Calculated properties

MnHgCl2 (C2/m) by PBEsol+DMFT → largest paramagnetic-state d-shell local moment at long times 4.856 μ_B, largest equal-time local magnetic moment of any d shell 4.870 μ_B
Co3 O6 Rb1 (#12), (010) in-plane biaxial strain of -2% by GGA-PBEsol → unit-cell parameter a 4.741 Å, b 8.451 Å, unit-cell parameter c 6.619 Å, ρ_calc 4.617 g cm⁻³, mean nearest-neighbour distance 1.943 Å, minimum distance from O to its nearest neighbors 1.846 Å
Pt1 Ta1 (#51) by PET-OMat-S (machine-learned potential) → E_f -0.64 eV atom⁻¹
K2PdH6 (Fm-3m) by DFT-LDA → Poisson's ratio (Hill) 0.291, vL (polycrystal) 3.628 km/s, transverse sound velocity vt of the polycrystalline aggregate 1.971 km/s, ΘD (elastic) 273.8 K
Ga2B3N5 (Cm) by GGA-PBEsol → volume per atom 7.8 Å^3/atom
Ba1 Li4 P2 (#166) by PET-OMat-S (machine-learned potential) (remark: without LO-TO splitting) → maximum zone-center phonon frequency (no LO-TO splitting) 416 cm⁻¹
Mn3Pt (P-4m2), +1.6% uniaxial strain along [100] by SevenNet-0 (machine-learned potential) (remark: doubtful) → volume per atom 12.8 Å^3/atom [measured: unstrained Mn3Pt (Pm-3m): volume 14.08 Å³/atom (diffraction)]
C44H34N2Se6 (P-1) by DFT-LDA → volume per atom 9.6 Å^3/atom
L12 LaSn3 (Pm-3m) by HSE12s → volume per atom 27.5 Å^3/atom [measured: volume 27.34 Å³/atom (diffraction)]
Hf1 Sn2 Te6 (#12), under uniaxial strain of -1.5% in the [001] direction by HSE06+D3(BJ) → computed bandgap 0.00 eV
Br6 K2 Te1 (#87) by GGA-PBEsol → conduction-band effective mass 0.58 m0
As2 Ca1 La1 Pd2 (#164), (0001) in-plane biaxial strain of -0.75% by WC → DOS within ~0.2 eV of EF 0.276 states/eV per atom
ScInAlN3 (P3m1) by SevenNet-l3i5 (machine-learned potential) → c44 51.36 GPa, Poisson's ratio (Hill) 0.336, vL (polycrystal) 6.915 km/s, transverse sound velocity vt of the polycrystalline aggregate 3.435 km/s, ΘD (elastic) 479.6 K
C2 Cl16 Si6 (#2), at 4.5 GPa by r²SCAN+D3(BJ) → conduction-band effective mass 0.97 m0
Fe1 Mn1 Mo1 Zn1 (#216), (001) in-plane biaxial strain of -1.5% by CHGNet 0.3.0 (machine-learned potential) → E_strain 1.840 meV/atom, average in-plane normal stress (+ tensile, − compressive) -0.927 GPa
CaClI (C2/m) by rev-vdW-DF2 → min. optical phonon freq. at Γ (imag. as negative) 41.46 cm⁻¹
Co6 Ge6 Ti1 (#191) by optB86b-vdW (remark: doubtful: it includes the strain energy of another functional's geometry) → E_f -0.31 eV atom⁻¹
NbV2P (Cmcm), -1% biaxial strain in the (001) plane by PBEsol+DMFT → largest paramagnetic-state d-shell local moment at long times 0.147 μ_B, largest equal-time local magnetic moment of any d shell 1.837 μ_B, mass enhancement m*/m 1.218
Au3 Mg1 (#139), under uniaxial strain of +2% in the [001] direction by GGA-PBEsol → volume per atom 17.2 Å^3/atom [measured: unstrained Au3 Mg1 (Cmcm): volume 16.92 Å³/atom (diffraction)]
Ca2PtO4 (Cmmm), at 12 GPa by r2SCAN meta-GGA (remark: doubtful) → directionally averaged hole effective mass (harmonic mean) 1.618 m0
C6H10N2O4 (#72), at 3 GPa by r²SCAN+D3(BJ) → volume per atom 7.1 Å^3/atom [measured: C6H10N2O4 (Ibam) at ambient pressure: volume 8.17 Å³/atom (293 K, diffraction)]
Ba1 Ca1 H1 Sb1 (#186) by GGA-PBEsol → directionally averaged hole effective mass (harmonic mean) 1.341 m0, polycrystalline shear modulus in the Voigt-Reuss-Hill approximation 13.57 GPa, VRH-averaged elastic modulus E 35.05 GPa, c11 49.19 GPa, c12 21.79 GPa
Ge4 Hf1 Pd2 Ti1 (#99) by GGA-PBEsol (remark: without LO-TO splitting) → maximum zone-center phonon frequency (no LO-TO splitting) 244 cm⁻¹
Al1 F10 Ga1 Na4 (#12) by GGA-PBEsol → volume per atom 12.9 Å^3/atom
Sb1 Sc1 (#194) by r2SCAN meta-GGA → bulk elastic modulus 70 GPa [measured: Sb1 Sc1 (Fm-3m): bulk modulus 58 GPa (powder, synchrotron X-ray diffraction under pressure)]
Be1 Cd1 Se2 (#122) by GGA-PBEsol → ΘD (elastic) 278.9 K
Al1 Cu2 In1 O4 (#10), at 4.5 GPa by GGA-PBEsol → computed bandgap 1.16 eV
Hg2 Mg2 Te5 Zn1 (#119), (001) in-plane biaxial strain of +1% by vdW-DF-C09 → directionally averaged hole effective mass (harmonic mean) 0.211 m0
TiFe3Al2 (P4/mmm), -2.4% biaxial strain in the (001) plane by PBEsol+SOC → DOS within ~0.2 eV of EF 0.955 states/eV per atom, max. atomic spin moment ms 0.930 μ_B, maximum on-site orbital magnetic moment (absolute value) 0.049 μ_B
C2H10N2S5 (P21212) by rVV10 → volume per atom 13.4 Å^3/atom
Cu4 Ge1 Ni2 O10 Si1 (#8) by HSE06 hybrid DFT → max. atomic spin moment ms 1.735 μ_B
Hf1 Mo1 Si1 (#62) by r2SCAN meta-GGA → computed bandgap 0.00 eV